| compound | space group | functional | remark | result | expt. |
|---|---|---|---|---|---|
| RbCu$_{4}$Se$_{3}$ | P4/mmm, #123 | r²SCAN | - | C$_{11}$ 78.7 GPa; C$_{12}$ 17.2 GPa; C$_{13}$ 38.1 GPa; C$_{33}$ 57.3 GPa; C$_{44}$ 20.1 GPa; C$_{66}$ 11.9 GPa | - |
| C$_{15}$H$_{14}$O$_{2}$ | P$\bar{1}$, #2 | r2SCAN+rVV10 shifted to the HSE06 gap | - | index of refraction at 589 nm for light polarized almost perpendicular to the ac-plane 1.62; principal refractive index at 589 nm (32° from a) 1.95; index of refraction at 589 nm for light polarized 34° from the c-axis 2.10 | - |
| K$_{3}$Co$_{2}$PaO$_{6}$ | C2/m, #12 | r2SCAN+U | - | E$_{form}$ -2.20 eV/atom | - |
| Cs$_{2}$LiNd(BO$_{3}$)$_{2}$ | Pbcm, #57 | r²SCAN | - | hole effective mass along a 3.0 m0; hole mass along the b-axis 6.6 m0; c-axis hole effective mass 12 m0 | - |
| Li$_{2}$CdUS$_{4}$ | P2/m, #10 | r²SCAN | - | onset of opposite-spin states below the top of the valence band 1.34 eV; CBM offset between the two spin channels 0.81 eV | - |
| K$_{2}$CeAlSi$_{4}$O$_{12}$ | C2/c, #15 | r2SCAN+U | - | mean Bader charge on potassium atoms 0.90 e; mean Bader charge on cerium atoms 2.24 e; mean Bader charge on aluminum atoms 2.58 e; mean Bader charge on silicon atoms 3.33 e; mean Bader charge on oxygen atoms -1.66 e | - |
| SrAu$_{5}$ | R32, #155 | r²SCAN | - | volume-normalised absorption cross-section of a small spherical particle in water over 400–700 nm 30 μm²/μm³; volume-normalised absorption cross-section of a small spherical particle in water over 700–1350 nm 3.8 μm²/μm³ | - |
| LaZn$_{2}$GaGe | Imm2, #44 | r²SCAN | - | V$_{zz}$(La) 5.06 ×10²¹ V/m²; EFG asymmetry (La) 0.34; modulus of the lanthanum nuclear quadrupole coupling e²Qq/h 25.2 MHz; La NQR frequency ν$_{NQR}$ (highest line) 5.33 MHz; V$_{zz}$(Ga) 6.47 ×10²¹ V/m²; EFG asymmetry (Ga) 0.47 | - |
| Ba$_{5}$P$_{4}$ | Pnma, #62 | r2SCAN+rVV10 | - | first-order pressure coefficient of the electronic gap 7.1 meV/GPa; computed change in band gap per unit volumetric strain -0.26 eV; bulk modulus under hydrostatic loading 36.9 GPa | - |
| MoSCl | F$\bar{4}$3m, #216 | r²SCAN | - | average electron effective mass 0.90 m0 | - |
| Ca$_{2}$Fe$_{3}$Al$_{9}$ | C2/c, #15 | r²SCAN | - | cell volume per atom 16.8 Å3/atom | - |
| YRe$_{4}$B$_{4}$ | P4$_{2}$/nmc, #137 | r²SCAN | - | average interband dielectric loss factor ε″ over the 800–2500 nm band 52 | - |
| Ca$_{3}$Zn$_{2}$In$_{4}$ | C2/m, #12 | r²SCAN | - | volume-normalised absorption cross-section of a small spherical particle in water over 400–700 nm 18 μm²/μm³; volume-normalised absorption cross-section of a small spherical particle in water over 700–1350 nm 2.9 μm²/μm³ | - |
| Cs$_{2}$La$_{2}$HfSe$_{6}$ | C2/m, #12 | r2SCAN+rVV10 | - | Se 4p electron count per atom (filled states) 4.8; band center ε_4p − E$_{VBM}$ of occupied Se states -1.40 eV | - |
| Na$_{4}$NdHo$_{3}$Te$_{8}$ | R$\bar{3}$m, #166 | r2SCAN+rVV10 shifted to the HSE06 gap | 4f levels left out | computed onset–gap separation (E$_{onset}$ − E$_{gap}$) 1.03 eV; direct absorption edge (α = 10 μm⁻¹) 2.87 eV; α at 589 nm (direct transitions only) 0.15 per μm; photovoltaic efficiency limit of a 0.5 μm film from direct optical transitions 8.5 % | - |
| KTl$_{3}$In$_{2}$Br$_{6}$ | C2/m, #12 | r2SCAN+rVV10 | - | K 3p electron count per atom (filled states) 6.0; band center ε_3p − E$_{VBM}$ of occupied K states -13.22 eV; Tl 6s electron count per atom (filled states) 2.0; band center ε_6s − E$_{VBM}$ of occupied Tl states -4.32 eV; Tl 6p electron count per atom (filled states) 0.8; In 5s electron count per atom (filled states) 1.9 | - |
| Cu$_{3}$TiS$_{4}$ | P$\bar{4}$3m, #215 | r²SCAN | - | G 16.2 GPa; Young modulus 42.6 GPa; Poisson ratio (ν) 0.32; mass per unit volume 3.77 g/cm3; bulk modulus under hydrostatic loading 38.8 GPa; universal elastic anisotropy index 2.1 | - |
| HfZr$_{3}$Fe$_{4}$ | P4/mmm, #123 | r²SCAN | metallic, and in good metals electrons carry most of the heat | bulk modulus divided by modulus of rigidity 2.07; v$_{l}$ 4.94 km s⁻¹; shear wave velocity 2.68 km s⁻¹; Debye-averaged speed of sound 2.99 km s⁻¹; T$_{Debye}$ 353 K; κ$_{min}$ 0.90 W/(m·K) | - |
| AgCrSe$_{2}$ | P$\bar{3}$m1, #164 | HSE06 | - | computed smallest direct gap 1.01 eV | AgCrSe2 (R3m): smallest direct gap = 0.84 eV (film, 100 nm, optical absorption edge) |
| ZrVAs | Pnma, #62 | r²SCAN | - | mean Bader basin volume V$_{Bader}$ of Zr 15.1 Å³; mean Bader basin volume V$_{Bader}$ of V 13.2 Å³; mean Bader basin volume V$_{Bader}$ of As 21.8 Å³ | - |
| Ca$_{2}$Ta$_{2}$O$_{7}$ | C2/m, #12 | r²SCAN | - | G 32.3 GPa; Young modulus 87.3 GPa; Poisson ratio (ν) 0.35; mass per unit volume 5.22 g/cm3; bulk modulus under hydrostatic loading 90.6 GPa; universal elastic anisotropy index 1.5 | - |
| Zr$_{3}$Ni$_{2}$RhGa$_{3}$ | P$\bar{6}$2m, #189 | r²SCAN | - | Zr 4d partial density of states at the Fermi level per eV per Zr atom 0.58; Ni 3d partial density of states at the Fermi level per eV per Ni atom 0.34; Rh 4d partial density of states at the Fermi level per eV per Rh atom 0.43; Ga 4s partial density of states at the Fermi level per eV per Ga atom 0.014; Ga 4p partial density of states at the Fermi level per eV per Ga atom 0.34 | - |
| GdSbBr6 | C2 | r2SCAN+rVV10 | - | mean Bader charge on gadolinium atoms 1.99 e; mean Bader charge on antimony atoms 1.43 e; mean Bader charge on bromine atoms -0.57 e | - |
| YCrO$_{3}$ | Pnma, #62 | r2SCAN+U shifted to the HSE06 gap | - | refractive index n along [100] at λ = 589 nm 2.15; index of refraction along b at a wavelength of 589 nm 2.12; refractive index n$_{c}$ at 589 nm 2.14 | - |